formula  space group  case  expt.  functional  remark  result
zinc-blende GaAs  F-43m  at 3 GPa  GaAs (F-43m) at ambient pressure: volume = 22.59 Å³/atom (diffraction)  GFN1-xTB (tight binding)  -  volume 23 Å³ per atom
LaRuSi  P4/nmm  -  -  PW91  -  density of states within about 0.2 eV of the Fermi level 0.727 states/eV per atom
magnesium monoxide  -  -  shear modulus = 130.8 GPa (periclase, single crystal, 298 K, Hill average from single-crystal moduli), Young's modulus = 303.4 GPa (ceramic), C11 = 293 GPa (cubic, single crystal, 298 K), C12 = 96.4 GPa (cubic, single crystal)  DFT (LDA)  -  hole mass (harmonic mean over directions) 0.857 m_e; shear modulus (Hill average) 136.2 GPa; Young's modulus (Hill average) 323.3 GPa; elastic constant C11 325.9 GPa; elastic constant C12 95.66 GPa
metallic silver  -  -  -  WC  doubtful  density of states within about 0.2 eV of the Fermi level 0.264 states/eV per atom
VCr<sub>3</sub>  Fm-3m  -  -  SCAN  -  density of states within about 0.4 eV of the Fermi level 0.561 states/eV per atom
B1 rubidium chloride  -  -  -  DFT-PBEsol  doubtful  hole mass (harmonic mean over directions) 1.638 m_e
MoTaC2  P-3m1  -  -  DFT-PBEsol  -  elastic constant C13 255.5 GPa; elastic constant C33 673.5 GPa; elastic constant C44 234.2 GPa; Drude plasma energy (mean over directions) 4.961 eV; Drude plasma energy (in the basal plane) 5.057 eV; Drude plasma energy (along c) 4.764 eV
K<sub>4</sub>HI<sub>3</sub>  Pm-3m  -  -  DFT (LDA)  -  shear modulus (Hill average) 7.68 GPa; Young's modulus (Hill average) 19.82 GPa; highest zone-centre vibration of the computed cell 225.1 cm⁻¹; Poisson's ratio (Hill average) 0.290; longitudinal speed of sound in a polycrystal 2.947 km/s; transverse speed of sound in a polycrystal 1.603 km/s